First-principles data

1. In₂SeS (P6̄m2): r2SCAN+rVV10 volume 28.0 Å³/atom
2. BiSbTe₃, sheet: DFT (PBE) hole mass (harmonic mean over directions) 0.475 m_e
3. TiWC₂ (P4/mmm): DFT (PBEsol) elastic constant C13 117.1 GPa, elastic constant C33 807.4 GPa, elastic constant C44 191.9 GPa, Poisson's ratio (Hill average) 0.220, longitudinal speed of sound in a polycrystal 7.825 km/s, transverse speed of sound in a polycrystal 4.687 km/s
4. NbTaC2 (P4/mmm): SCAN density of states within about 0.2 eV of the Fermi level 0.327 states/eV per atom, mean Fermi velocity 8.972 10⁵ m/s
5. Ni₃B (Pnma), -2.4% uniaxial strain along [010]: SCAN theoretical band gap 0.00 eV; vs expt.: unstrained Ni3B (Pnma): band gap 0 eV (a metal, no gap)
6. SmLaSb2Te2 (P4mm), -0.75% biaxial strain in the (100) plane: DFT (PBEsol) net magnetic moment 0.87 μB/atom
7. Ba2ScGaO4F2 (I4/mmm), -0.5% biaxial strain in the (110) plane: MACE-MPA-0 (machine-learned potential) energy relative to the unstrained cell 0.354 meV/atom, mean in-plane stress, positive in tension -0.807 GPa
8. KZnLaH₆ (P3m1): r2SCAN+D3(BJ)-ATM (remark: without LO-TO splitting) highest zone-center phonon frequency 1354 cm-1
9. HfPtS₄ (P3m1): PET-OMat-S+D3(BJ) (machine-learned potential) formation energy -1.08 eV/atom
10. KAlF₄ (I4̄m2), +4.5% shear strain between [100] and [001]: DFT (PBE) energy relative to the unstrained cell 0.189 meV/atom, shear stress 0.072 GPa
11. antifluorite Mg₂Ge (Fm3̄m): DFT (PBEsol) volume 21.5 Å³/atom
12. YBi2 (Cmce): PW91 density of states within about 0.4 eV of the Fermi level 0.431 states/eV per atom
13. CoNi₃Ge₂Si₂ (Pm): DFT (PBEsol) mean distance from the Ni site to its 10 nearest neighbours 2.510 Å
14. LaIr3Ge2 (P6/mmm), +3% uniaxial strain along [1-100], other dimensions held: DFT (r2SCAN) (remark: without LO-TO splitting) highest zone-center phonon frequency 256 cm-1
15. MgCdZnS3 (P3m1): DFT (PBEsol) volume 22.1 Å³/atom
16. 6H-SiC (P6₃mc), started as P63mc (form 2): DFT (PBE) formation energy -0.27 eV/atom; vs expt.: formation enthalpy -65.2 kJ/mol, or -0.338 eV/atom (6H, 298 K)
17. AsGaSc2N4 (Pm): DFT (PBEsol) density 4.596 g/cm³, mean distance to the nearest neighbour 1.941 Å, lattice constant a 5.330 Å, lattice constant b 3.166 Å, lattice constant c 6.224 Å, β of the conventional cell 91.59 °
18. NaInH₄ (R3̄m): PET-MAD-S 1.6 (machine-learned potential) formation energy 0.20 eV/atom
19. Rh: GFN1-xTB (tight binding) shear modulus (Hill average) 86.39 GPa, Young's modulus (Hill average) 225.5 GPa, elastic constant C11 299.4 GPa, elastic constant C12 140.0 GPa, elastic constant C44 91.14 GPa; vs expt.: shear modulus 150 GPa (fcc, 293 K), Young's modulus 379 GPa (fcc, 293 K), C11 413 GPa (fcc, 300 K), C12 193.5 GPa (single crystal, 300 K), C44 184 GPa (fcc, 300 K)
20. ZnTlGaO₄ (R3m), -1% uniaxial strain along [11-20]: DFT (PBE) lattice constant a 3.431 Å, lattice constant c 26.37 Å, density 7.531 g/cm³, mean distance to the nearest neighbour 2.023 Å, shortest distance from Zn to its first shell of neighbours 2.002 Å, longest distance from Zn to its first shell of neighbours 2.038 Å
21. WMoCo₆ (P6̄m2): DFT (PBE) net magnetic moment 0.23 μB/atom
22. Y2InGaO6 (P-6m2), -1% biaxial strain in the (0001) plane: PBE0@PBE theoretical smallest direct gap 4.942 eV
23. MgCdZnO₃ (Cm): DFT (PBEsol) volume 13.1 Å³/atom
24. GaB₃N₂As₂ (R3m): PET-OMat-S (machine-learned potential) formation energy 0.00 eV/atom